Calculations on hexagonal Zr6CoAs2 (space group P-62m, No. 189) with r²SCAN yield a volume of 19.4 Å³ per atom.

With HSE06+D3, we obtain for tetragonal LaSnO (space group P4/nmm, No. 129) a volume of 22.2 Å³ per atom.

Calculations on RbSm2CuSe4 (space group Cmcm) with r²SCAN yield a volume of 27.4 Å³ per atom. When it is measured, the volume is 27.01 Å³/atom (diffraction).

With r2SCAN+rVV10, we obtain for In4GeAs2S (space group I-4) a volume of 27.8 Å³ per atom.

Calculations on triclinic LaMo6Se4S4 (space group P1, No. 1) with r²SCAN yield a volume of 20.1 Å³ per atom.

With r²SCAN, we obtain for Y5Ru2O12 (space group C2/m) a volume of 13.1 Å³ per atom.

Calculations on tetragonal HfAu2 (space group I4/mmm, No. 139) with PBEsol yield a volume of 18.0 Å³ per atom.

Calculations on triclinic Tl16Hg7NbTe16 (space group P1, No. 1) with r2SCAN+rVV10 yield a volume of 33.3 Å³ per atom.

With revTPSS, we obtain for tetragonal Pd7In (space group I4/mmm, No. 139) a volume of 15.0 Å³ per atom.

With r2SCAN+rVV10, we obtain for α-TiNI (space group Pmmn, No. 59) a volume of 20.8 Å³ per atom. Measurements on it find a volume of 20.68 Å³/atom (diffraction).

Calculations on tetragonal Rb8Na16TaSb7Se32 (space group I-42m, No. 121) with HSEsol yield a volume of 31.3 Å³ per atom.

Calculations on orthorhombic Sc4BiS2 (space group Pnma, No. 62) with r²SCAN yield a volume of 20.8 Å³ per atom.